Crystal; Space group; System; experiment; Theory; Remark; Volume per atom [Å³ per atom]
CaSnTe2; R-3m; -; -; DFT-PBEsol; -; 31.6
MoTi4C5; I4/m, No. 87; -; -; DFT-r2SCAN; -; 10.1
CeScSi; I4/mmm, No. 139; -; volume = 24.26 Å³/atom (diffraction); DFT-PBEsol; -; 22.6
NaInHfF6; P312, No. 149; -; -; DFT (LDA); doubtful: it relaxed to a cell whose proportions differ from the given one's by over 8%; 16.0
Ir5Si; Cmmm; -; -; DFT-PBEsol; -; 13.8
MgIn8; I4/mmm, No. 139; -; -; PET-OMat-S (machine-learned potential); -; 26.6
LaIr2Al3; P6/mmm, No. 191; -; -; DFT (LDA); -; 17.4
In5PAs4; I-4, No. 82; -; -; DFT (LDA); -; 26.9
B1 HfC; -; uniaxial [110] strain of +0.5%; -; rVV10; -; 12.8
MoPt2Au2; P-3m1, No. 164; uniaxial [1-100] strain of -1%; -; EAM (force field); -; 16.0
MgCdH2O2F2; Pm; -; -; r2SCAN+D3(BJ)-ATM; -; 10.0
GaAl2N3; Imm2; -; -; r2SCAN+D3(BJ); -; 10.6